compound, symmetry, case, expt., functional, remark, atomic volume [Å^3/atom]
Nb3Ta2Mo4, P-3m1, -, -, HSE06, -, 16.6
CrIr5, Cmmm, ↑↑↓ spin order, -, MS-PBEl, doubtful, 13.6
CsRbNiI5, Imm2, -, -, r2SCAN, -, 44.8
NaBaTeF, P4/nmm, -, -, r2SCAN, -, 27.6
paraelectric LiNbO3, -, -, volume = 10.29 Å³/atom (diffraction), mBEEF, -, 10.5
ZrCdMg2, P4/mmm, -, -, PET-MAD-S 1.6 (machine-learned potential), -, 21.4
Nb3MoC4, I4/mmm, -, -, HSE06, -, 10.8
Nb3Pb2, P4/mbm, -, -, PET-OMat-S (machine-learned potential), -, 21.4
C12H8O4S4, C222_1, ε_biax = +2.4% in the (001) plane, "unstrained C12H8O4S4 (C2221): volume = 11.22 Å³/atom (293 K, diffraction)", rVV10, -, 11.2
CrCo2Ir2ZnGa2, P4mm, -, -, BEEF-vdW, -, 13.1
Zr4Rh4SbAs3, P-43m, -, -, HSE06, -, 18.9
C12Cl8N4S2, C2/m, at 2 GPa, -, PET-OMAD-S+D3(BJ) (machine-learned potential), -, 14.4